First-principles data

TaWMo2S8 (No. 25) | DFT (LDA) | average DOS within approximately ±0.4 eV of the Fermi level 0.220 states/eV per atom
Mo4AlC3 (No. 194), same cell size and shape as Nb4AlC3 | DFT-r2SCAN | average DOS within approximately ±0.4 eV of the Fermi level 0.600 states/eV per atom
HfWTi2O8 (No. 8) | LAK | average DOS within approximately ±0.4 eV of the Fermi level 0.313 states/eV per atom
orthorhombic tungsten ditelluride | DFT-PBE | average DOS within approximately ±0.4 eV of the Fermi level 0.284 states/eV per atom
CoAgCuPd (No. 156), under biaxial strain of +0.8% in the (0001) plane | DFT-PBEsol | average DOS within approximately ±0.4 eV of the Fermi level 0.819 states/eV per atom | spin polarisation in the vicinity of the Fermi level -58.66 % | maximum local spin moment 1.811 μB | ΔE vs. the undeformed cell 1.178 meV atom⁻¹ | ⟨σ∥⟩ (tension positive) 1.635 GPa
RuFe2Pd (P4/mmm), -2.4% biaxial strain in the (001) plane | vdW-DF-cx (remark: doubtful) | average DOS within approximately ±0.4 eV of the Fermi level 1.242 states/eV per atom | maximum local spin moment 2.962 μB
Ti3Mo3Al2C4 (P3m1) | DFT-PBEsol | average DOS within approximately ±0.4 eV of the Fermi level 0.437 states/eV per atom
Nb3TiO8 (No. 65), uniaxial strain ε = -4.5% along [010] | DFT (LDA) | average DOS within approximately ±0.4 eV of the Fermi level 0.618 states/eV per atom
Sc8P3I3 (No. 12), uniaxial strain ε = -1% along [001] | DFT-PBE | average DOS within approximately ±0.4 eV of the Fermi level 0.805 states/eV per atom | ΔE vs. the undeformed cell 0.432 meV atom⁻¹ | stress along the uniaxial loading direction (positive for tension) -0.648 GPa
Si6CGe5 (No. 156), under biaxial strain of +3% in the (0001) plane | DFT-PBE | average DOS within approximately ±0.4 eV of the Fermi level 0.083 states/eV per atom
In5Bi3 (No. 140), uniaxial strain ε = -2% along [110] | optB88-vdW | average DOS within approximately ±0.4 eV of the Fermi level 0.475 states/eV per atom
CoNi3Si8 (No. 47), under biaxial strain of -2% in the (001) plane | DFT-r2SCAN | average DOS within approximately ±0.4 eV of the Fermi level 0.138 states/eV per atom | ΔE vs. the undeformed cell 12.24 meV atom⁻¹ | ⟨σ∥⟩ (tension positive) -8.087 GPa
SbB7N8 (No. 187) | PBE+D3(BJ) | average DOS within approximately ±0.4 eV of the Fermi level 0.114 states/eV per atom
GePtS2Se2 (P3m1), +3% biaxial strain in the (0001) plane, other dimensions held | optB88-vdW (remark: doubtful: the average over energy may be far from the value at the Fermi level itself, and can even change the other way) | average DOS within approximately ±0.4 eV of the Fermi level 0.193 states/eV per atom
CoAuSe4 (No. 14), under biaxial strain of -1% in the (001) plane | DFT (LDA) | average DOS within approximately ±0.4 eV of the Fermi level 0.544 states/eV per atom
Hf4Ti3N7 (R-3m), +4.5% uniaxial strain along [0001], other dimensions held | DFT-PBEsol | average DOS within approximately ±0.4 eV of the Fermi level 0.367 states/eV per atom | ΔE vs. the undeformed cell 29.64 meV atom⁻¹ | stress along the uniaxial loading direction (positive for tension) 19.31 GPa
CaLaAuSi3 (No. 38), (001) biaxial strain, ε∥ = -2.25%, ε⊥ = 0 | DFT-r2SCAN (remark: doubtful) | average DOS within approximately ±0.4 eV of the Fermi level 0.368 states/eV per atom | ΔE vs. the undeformed cell 13.43 meV atom⁻¹
Ag5InPO6 (No. 149) | DFT (LDA) | average DOS within approximately ±0.4 eV of the Fermi level 0.159 states/eV per atom
NbW3Se5Te3 (Cm) | r²SCAN+rVV10 (remark: doubtful) | average DOS within approximately ±0.4 eV of the Fermi level 0.296 states/eV per atom
RuMo2Pd (No. 123) | DFT-r2SCAN | average DOS within approximately ±0.4 eV of the Fermi level 0.950 states/eV per atom
MoReTe4 (C2/m), +2.4% uniaxial strain along [010] | r²SCAN+rVV10 | average DOS within approximately ±0.4 eV of the Fermi level 0.404 states/eV per atom
W2TiVO8 (No. 47), (001) biaxial strain, ε∥ = +3%, ε⊥ = 0 | PW91 (remark: doubtful) | average DOS within approximately ±0.4 eV of the Fermi level 0.688 states/eV per atom
Mn3SnN (No. 166), under biaxial strain of +0.5% in the (0001) plane | LAK | average DOS within approximately ±0.4 eV of the Fermi level 0.373 states/eV per atom | maximum local spin moment 3.438 μB [experiment: unstrained Mn3SnN (Pm-3m): ordered moment = 2.5 μB (powder, for Mn, 250 K, neutron diffraction)]
SnSi5C4Ge2 (No. 156), under biaxial strain of +0.5% in the (10-10) plane | rev-vdW-DF2 | average DOS within approximately ±0.4 eV of the Fermi level 0.165 states/eV per atom